Simulation summary

formula  symmetry  case  measured  method  remark  magnetic moment per atom [μB/atom]
lanthanum aluminum iron oxide (La₂AlFeO₆)  Fm3̄m, no. 225  SL with (m, n) = (1, 1)  -  r2SCAN  doubtful: the result may owe much to the strain of another method's geometry  0.50
AuMnS2  P2/c  -  -  r2SCAN  -  0.58
Ti-Co-Cu compound TiCo₂Cu  P4/mmm, no. 123  -  -  TM  -  0.20
Mn-Co compound MnCo₃  P4/mmm, no. 123  -  Co0.75Mn0.25 (alloy, Fm-3m): saturation moment per atom 0.5 μB (magnetisation)  r2SCAN  -  2.22
gold nickel rhodium oxide (Au₂NiRhO₄)  R3̄m, no. 166  SL with (m, n) = (2, 2)  -  r2SCAN  -  0.13
Mn-Rh compound MnRh₅  Cmmm, no. 65  -  -  BEEF-vdW  -  0.32
rock-salt MnO  Fm-3m  -  -  PBEsol  not the ground state  2.25
Ti-Ga-Zn compound Ti₂GaZn₃  R3̄m, no. 166  -  -  OFR2  -  0.36
Fe3CuBi2Sb2Te4  P1  2 + 2 superlattice  -  r2SCAN  not the ground state  0.74
Co-Pt compound Co₃Pt  P4/mmm, no. 123  -  -  HSE06  -  1.64
HfVSe4  P-3m1  -  -  rMS-RPBEl  -  0.18
Nb-Fe-Co compound NbFeCo₄  F4̄3m, no. 216  -  -  LDA  -  0.98